Computed values

PBEsol gives TlBiS2 [R-3m, rhombohedral] a volume of 26.0 Å³ per atom. Experiment gives TlBiS2 (R-3m) a volume of 26.59 Å³/atom (295 K, diffraction). GFN1-xTB (tight binding) gives NbWS3Se [P3m1, trigonal] (+1.2% biaxial strain in the (0001) plane) (remark: doubtful: the average over energy may be far from the value at the Fermi level itself, and can even change the other way) a density of states within about 0.2 eV of the Fermi level of 0.790 states/eV per atom. SevenNet-l3i5 (machine-learned potential) gives ordered AgGaSe0.5S1.5 [P1, triclinic] (-1.2% biaxial strain in the (001) plane) (remark: doubtful) an energy relative to the unstrained cell of 1.526 meV/atom and a mean in-plane stress, positive in tension of -0.874 GPa. PBEsol predicts that LuYAl2O6 [P4/mmm, tetragonal] has a calculated band gap of 2.90 eV. PBEsol gives CoCu [P4/mmm, tetragonal] a density of 9.325 g/cm³ and a mean distance to the nearest neighbour of 2.426 Å. r2SCAN predicts that K2NaCl3 [I4/mmm, tetragonal] has a hole mass (harmonic mean over directions) of 2.003 m_e. MACE-MPA-0 (machine-learned potential) predicts that Na2MnGeS4 [I-42m, tetragonal] (-1.2% biaxial strain in the (110) plane) has a volume of 21.0 Å³ per atom. LDA predicts that PdCo3Si8 [Cmmm] has an energy of formation of -0.55 eV per atom. PBE predicts that hexagonal CsMgCl3 (-3.6% biaxial strain in the (0001) plane) has a calculated smallest direct gap of 5.293 eV. Experimentally, unstrained CsMgCl3 (P63/mmc) has a band gap of 8.5 eV. LDA predicts that alpha-BeCl2 (+4.5% uniaxial strain along [001]) has a mean electron mass of 0.37 electron masses. PBEsol predicts that CrSi [P2_13, cubic] (+2% biaxial strain in the (001) plane) has a volume of 12.1 Å³ per atom. Experimentally, unstrained CrSi (P213) has a volume of 12.33 Å³/atom (diffraction). PBE+D3(BJ) predicts that ordered W0.75Mo0.25Te2 [Pm, monoclinic] (at 8 GPa) has a longest distance from W to its first shell of neighbours of 2.819 Å and a change in volume of -10.21 %. PBE gives CuAu-I-type MnPd a lattice constant a of 2.842 Å, a lattice constant c of 3.658 Å, a density of 9.072 g/cm³ and a mean distance to the nearest neighbour of 2.717 Å. Experimentally, MnPd (P4/mmm) has a = 2.877, c = 3.585 Å (diffraction). PBE+D3(BJ) predicts that SiPBr [Ima2] (+3% uniaxial strain along [001]) has a lattice constant a of 5.761 Å, a lattice constant b of 4.782 Å, a lattice constant c of 11.55 Å, a density of 2.902 g/cm³, a mean distance to the nearest neighbour of 2.267 Å and a shortest distance from P to its first shell of neighbours of 2.156 Å. PBE+D3(BJ) gives VSSe [P3m1, trigonal] an energy of formation of -0.84 eV per atom. PBE+D3(BJ) predicts that VSnS4 [P3m1, trigonal] (+0.5% biaxial strain in the (0001) plane) has a lattice constant a of 3.488 Å, a lattice constant c of 11.36 Å, a density of 4.134 g/cm³, a mean distance to the nearest neighbour of 2.472 Å, a shortest distance from V to its first shell of neighbours of 2.408 Å and a longest distance from V to its first shell of neighbours of 2.414 Å. PBEsol predicts that Cd3GaN [Pm-3m, cubic] has an energy of formation of 0.49 eV per atom. LDA gives Pd8In2Se [P4/mmm, tetragonal] a lattice constant a of 3.958 Å, a lattice constant c of 10.86 Å, a density of 11.32 g/cm³ and a mean distance to the nearest neighbour of 2.644 Å. In experiments on it, a = 4.007, c = 10.945 Å (powder X-ray diffraction). rev-vdW-DF2 gives ordered PbS0.375Se0.625 [Pm, monoclinic] (-0.8% biaxial strain in the (001) plane) a volume of 27.9 Å³ per atom. r2SCAN predicts that Sc3Zn [Pm-3m] has a calculated band gap of 0.00 eV. r2SCAN gives monoclinic wolframite ScNbO4 (-2% biaxial strain in the (001) plane) a volume of 11.4 Å³ per atom. r2SCAN gives WN [P63mc] a volume of 11.7 Å³ per atom. In experiments on WN (P-6m2), the volume is 10.23 Å³/atom (diffraction). MACE-MPA-0 (machine-learned potential) predicts that CoNiCu [P3m1, trigonal] (-1.6% uniaxial strain along [11-20]) has a volume of 11.2 Å³ per atom. LAK predicts that AuSbSSe [R3m, rhombohedral] (at 4 GPa) has a calculated smallest direct gap of 1.788 eV.